Simulation summary

Ta₅Pd (space group #123) / PBEsol / density of states within about 0.2 eV of the Fermi level: 0.965 states/eV per atom
Ba₃SnN (space group #194), neutral missing Ba atom, pure-element reservoirs, 30-atom supercell / r²SCAN+rVV10 / formation energy: 3.20 eV
SnI₂ (space group #12), sheet, 1-layer slab / r2SCAN / ionization potential: 6.02 eV [experiment: SnI2 (C2/m): ionisation energy = 5.64 eV (film, UPS)]
AuGaTe2 (space group Ibam), sheet, 1 layer / TASK / ionization potential: 5.49 eV
(100) TiW₂Mn surface (space group #129), d_slab = 4.3 Å / r2SCAN (remark: doubtful) / net magnetic moment: 0.65 μB per atom
HfZr₆N₇ (space group #12), neutral missing Zr atom (site 1 of 3), 28 atoms per supercell / r²SCAN+D3(BJ)-ATM+SOC / density of states within about 0.4 eV of the Fermi level: 0.278 states/eV per atom
La₆As₂SbP₃ (space group #12) / r2SCAN / density of states within about 0.4 eV of the Fermi level: 0.114 states/eV per atom
CoCuIn3 (space group P3m1), (11-20) surface, 8.8 Å film / vdW-DF3-opt1 (remark: doubtful: it includes the strain energy of another functional's geometry) / surface energy: 1.05 J/m²
(001) LaAlGe₂ surface (space group #63), d_slab = 4.7 Å / PBEsol (remark: doubtful) / density of states within about 0.2 eV of the Fermi level: 0.423 states/eV per atom
CaSb (space group #194) / PET-MAD-S 1.6 (machine-learned potential) / formation energy: -1.08 eV per atom
(010) Mn₃Ga₂Al surface (space group #65), d_slab = 11.4 Å / LDA / density of states within about 0.2 eV of the Fermi level: 0.730 states/eV per atom / spin polarisation near the Fermi level: -6.13 % / largest spin moment on one atom: 3.442 μB
MgAc₂NiO₆ (space group #225), N-on-O substitution, 1/24 substitution / PBEsol+SOC / net spin moment of the cell: 0.997 μB / largest spin moment on one atom: 0.471 μB / largest orbital moment on one atom, in size: 0.030 μB
BeSiSb₂ (space group #122), Ge-on-Si substitution, x_Ge = 25% / HSE06 / lattice constant a: 5.810 Å / lattice constant c: 11.63 Å / mean distance from the doped site to its 4 nearest neighbours: 2.634 Å / change in volume per atom: 0.820 %
(110) NiAlS₂ surface (space group #122), d_slab = 5.5 Å / HSE06 (remark: doubtful) / electron affinity: 4.32 eV
LaVNiP₂ (space group #119), Ca-on-La substitution, 1/5 substitution / r2SCAN / lattice constant a: 3.852 Å / lattice constant c: 11.64 Å / mean distance from the doped site to its 16 nearest neighbours: 3.329 Å / change in volume per atom: -0.699 %
In3Al2N4As (space group Cm) / BEEF-vdW / density of states within about 0.4 eV of the Fermi level: 0.066 states/eV per atom
Sr₅Pt₂Sn (space group #69), Ni-on-Pt substitution, 1/8 substitution / r2SCAN / density of states within about 0.4 eV of the Fermi level: 0.544 states/eV per atom
ScCrO3 (space group Pnma), (001) surface, 7.5 Å film / HSE06 (remark: not the ground state) / electron affinity: 2.97 eV
Ta₂W₄Ga₅B₃ (space group #5) / SCAN+rVV10 / density of states within about 0.4 eV of the Fermi level: 0.433 states/eV per atom
kusachiite (Bi₂CuO₄), Ni-on-Bi substitution, 1/8 substitution / HSE06 (remark: not the ground state; doubtful) / substitution energy: 1.58 eV
(101̄0) Nb₃CN₂ surface (space group #189), d_slab = 4.4 Å / r2SCAN / work function: 3.78 eV
NbMoSn₂S₈ (space group #25), neutral antisite Nb on the Sn sublattice (site 2 of 2), 24 atoms per supercell / LDA / density of states within about 0.4 eV of the Fermi level: 0.514 states/eV per atom
(112̄0) Mg₄Pt₂PdAg surface (space group #166), d_slab = 4.5 Å / HSE06 / work function: 3.79 eV
(112̄0) ordered ZnS₀.₇₅Te₀.₂₅ surface (space group #160), d_slab = 9.8 Å / PBEsol / surface energy: 0.33 J/m²
HfZrCN (space group #156), Ta-on-Hf substitution (next to 6 C), 1/8 substitution / r²SCAN+SOC / density of states within about 0.4 eV of the Fermi level: 0.254 states/eV per atom
Ti₂Se (space group #12) / HISS / calculated band gap: 0.00 eV
(101) Pt₅Zn₄Ga surface (space group #123), d_slab = 8.4 Å / PBEsol / work function: 4.97 eV
Sr2B2S5 (space group P1), Sb substituting for S (site 5 of 5), 1 in 20 / r²SCAN+D3(BJ) (remark: doubtful: it includes the strain energy of another functional's geometry) / substitution energy: 3.74 eV
(100) RhAgTe₄ surface (space group #10), d_slab = 15.4 Å / PBEsol / work function: 5.01 eV
NaTlS3 (space group Cm), As substituting for S (next to 2 S), 1 in 18 / PBEsol / net spin moment of the cell: 1 μB / largest spin moment on one atom: 0.214 μB
pyrochlore In₂Ge₂O₇, Ca-on-In substitution, 1/8 substitution / MACE-MPA-0 (machine-learned potential) / substitution energy: -2.79 eV
rock-salt InSe (space group #225), Ru-on-In substitution, 1/16 substitution / optB86b-vdW (remark: doubtful: it includes the strain energy of another functional's geometry) / substitution energy: 0.86 eV